Compound; Space group; System; experiment; Theory; Remark; Result
LiNiCl4; P-1; -; -; r2SCAN+U+rVV10 shifted to the HSE06 gap; -; α at 589 nm (direct transitions only) 28 per μm
Ba₈SbP₄; F4̄3m; -; -; r2SCAN+rVV10; -; "energy above the convex hull 133 meV per atom; cohesive energy (E_coh) 3.79 eV atom⁻¹; DFT+SOC formation energy -1.112 eV atom⁻¹"
FeTa₂S₆; Cm; -; -; r2SCAN + spin-orbit coupling; The undoped crystal's own electrons and holes change the coefficient by 10 μV/K or more up to 10¹⁸ per cm³ at 900 K, and the second set's often at heavier doping and lower temperature too. Those values hang on the gap, and on giving electrons and holes the same relaxation time. r2SCAN usually makes a gap too narrow. HSE06 gives these bands a gap of 1.79 eV; undoped Seebeck coefficient at 600 K 10 μV/K
half-Heusler HoNiSb; -; -; volume = 20.74 Å³/atom (diffraction); revTPSS; -; average volume per atom 20.3 A^3/atom
EuSnTeO₆; P312; -; -; DFT (r2SCAN); -; "Eu RMS displacement per axis at 0 K 0.036 Å; Sn RMS displacement per axis at 0 K 0.032 Å; Te RMS displacement per axis at 0 K 0.030 Å; O RMS displacement per axis at 0 K 0.057 Å"
Fe₂WO₆; Pnnm; -; -; DFT (r2SCAN); -; "Neel temperature 387 K; mean-field ordering temperature 576 K; asymptotic Curie temperature -596 K; bandwidth of spin-wave excitations 63 meV; fastest spin-wave speed 24 km/s; smallest spin wave velocity 14 km/s"
Sr₄ZnIn; P4/mmm; -; -; DFT (r2SCAN); -; DOS at the Fermi level 0.54 per eV per atom
Sr3PtGa2; Pnma; -; -; DFT (r2SCAN); -; "Vzz(Pt) 22.5 ×10²¹ V/m²; asymmetry parameter of the electric field gradient at Pt 0.19"
CuAu₂Te₄; C2/m; -; -; DFT (r2SCAN); -; "asymmetry parameter of the electric field gradient at Cu 0.16; Vzz(Au) 2.07 ×10²¹ V/m²; asymmetry parameter of the electric field gradient at Au 0.50"
Sc₂Rh₅CuB₂; P4/mbm; -; -; DFT (r2SCAN); -; "b* value 3; chroma C* 3"
L-Mg₂NF; -; substitutional vanadium impurity at the Mg site; -; DD-RSH-CAM; -; (0/-) acceptor level below the conduction band 0.31 eV
Ba₃SiO₅; I4/mcm; interstitial Ba, defect formation energy minimized over growth conditions; -; r2SCAN with HSE06 band edges; further charges may be stable; energy of defect formation with the Fermi level at the gap centre 3.40 eV
P-3m1 BaMg2Bi2(0001) on P-1 Mg2V2O7(001); -; -; -; r2SCAN+rVV10 with HSE06 band edges; this method missed its lab check; "VBO (BaMg₂Bi₂ relative to Mg₂V₂O₇) 4.23 eV; CBO (BaMg₂Bi₂ relative to Mg₂V₂O₇) 0.50 eV"
BaLa₂Cr₂TiO₉; Cmmm; -; -; r2SCAN + spin-orbit coupling; -; "magnetocrystalline anisotropy coefficient 0.015 MJ/m³; anisotropy energy E_ani 0.0085 meV per magnetic atom"
cubic Fe (110)/SiO₂ (110) [I4̄2d] interface; -; -; -; r2SCAN+rVV10; this method failed a lab check: work of separation; work of separation 0.90 J/m2
K₂CuAuBr₆; I4/mmm; 197Au Mössbauer spectrum; -; r2SCAN+rVV10; -; "electric quadrupole splitting at the gold nucleus 0.04 mm/s; Vzz(Au) 0.36 ×10²¹ V/m²; asymmetry parameter of the electric field gradient at Au 0.00"
MnRh₅Al₄; P4/mmm; -; -; r2SCAN + spin-orbit coupling; -; "orbital moment of Mn for c-axis magnetisation 0.016 μB; μ_orb of Mn (spins ∥ a) 0.016 μB"
BaSr₃Si₂; Pmc2₁; electrons; -; HSE06 + spin-orbit coupling; -; maximum PF/τ at room temperature 4.4 ×10¹⁰ W/(m K² s)
tetragonal ZnSnP₂ (100)/tetragonal Si₃Ge (110) [diamond structure (100)] interface, coincidence cell 2; -; -; -; r2SCAN+rVV10; -; "work of separation 2.37 J/m2; interfacial dipole -1.02 eV"
Sb₂Te₂Se; R3m; -; -; r2SCAN + spin-orbit coupling; The undoped crystal's own electrons and holes change the coefficient by 10 μV/K or more up to 10¹⁸ per cm³ at 300 K, up to 10¹⁹ at 600 K and up to 10²⁰ at 900 K, and the second set's often at heavier doping and lower temperature too. Those values hang on the gap, and on giving electrons and holes the same relaxation time. r2SCAN usually makes a gap too narrow. HSE06 gives these bands a gap of 0.28 eV; "intrinsic a-axis thermopower at 600 K 4 μV/K; intrinsic a-axis thermopower at 900 K -11 μV/K"
MnAlGeO₅; Pnnm; -; -; DFT (r2SCAN); -; "Neel temperature 102 K; asymptotic Curie temperature -203 K; bandwidth of spin-wave excitations 31 meV; fastest spin-wave speed 12 km/s"
Sr₂Bi₂O₂S₃; C2/m; O antisite on the S site, most favourable growth environment for this defect, position 4i, (x, y, z) = (0.37, 0, 0.29); -; r2SCAN with HSE06 band edges; -; energy of defect formation with the Fermi level at the gap centre 1.00 eV
Mg₂Pt₂Sn; Immm; -; -; DFT (r2SCAN); -; "Vzz(Pt) -21.9 ×10²¹ V/m²; asymmetry parameter of the electric field gradient at Pt 0.96"
NiPd₂Pt₆; C2/m; -; -; r2SCAN + spin-orbit coupling; -; "Ni orbital magnetic moment (spin quantization axis along [0.02 0 1]) 0.018 μB; Pd orbital magnetic moment (spin quantization axis along [0.02 0 1]) 0.004 μB; orbital moment μL of Ni for b-axis magnetisation -0.003 μB; orbital moment μL of Pd for b-axis magnetisation -0.005 μB"
Sr₂PtZn₂; C2/m; -; -; DFT (r2SCAN); -; "Vzz(Pt) 18.7 ×10²¹ V/m²; asymmetry parameter of the electric field gradient at Pt 0.66"
La₃AuZn₃; Imm2; -; -; DFT (r2SCAN); -; "Vzz(Au) 43.1 ×10²¹ V/m²; asymmetry parameter of the electric field gradient at Au 0.19; magnitude of the Au quadrupole coupling constant 569 MHz; highest nuclear quadrupole resonance frequency of gold 286 MHz"
MnAuSe₂; R3̄m; -; -; r2SCAN + spin-orbit coupling; -; "orbital moment of Se for c-axis magnetisation 0.024 μB; μ_orb of Mn (spins ∥ a) 0.011 μB"
I41md NbAs(001) on P63/mmc Al5C3N(0001); -; -; -; r2SCAN+rVV10; -; "shortest interatomic distance across the interface 2.92 Å; interfacial dipole 0.28 eV"
BaZnSn; P63/mmc; holes; -; r2SCAN + spin-orbit coupling; The undoped crystal's own electrons and holes change the coefficient by 10 μV/K or more up to 10²⁰ per cm³ at 300 K, up to 10²⁰ at 600 K and up to 10²¹ at 900 K, and the second set's often at heavier doping and lower temperature too. Those values, of which some even have their sign reversed, hang on the overlap, and on giving electrons and holes the same relaxation time. r2SCAN can close a real gap; thermopower S with 1e+18 carriers/cm³ at 600 K -9 μV/K
LaRuPtGe₂; P4/nmm; -; -; DFT (r2SCAN); -; "Vzz(La) -0.55 ×10²¹ V/m²; magnitude of the La quadrupole coupling constant 2.71 MHz; highest nuclear quadrupole resonance frequency of lanthanum 0.582 MHz"
Sr₄RhTaO₈; Cmmm; substitutional W impurity at the Ta site, defect formation energy minimized over growth conditions; -; r2SCAN with HSE06 band edges; -; energy of defect formation with the Fermi level at the gap centre 0.80 eV
Ag₂GeTeO₆; R3; -; -; GW (G0W0@r2SCAN); -; "calculated smallest direct band-gap energy Eg,dir 2.70 eV; calculated E_gap with SO coupling 2.65 eV; calculated direct band gap with SOC 2.66 eV"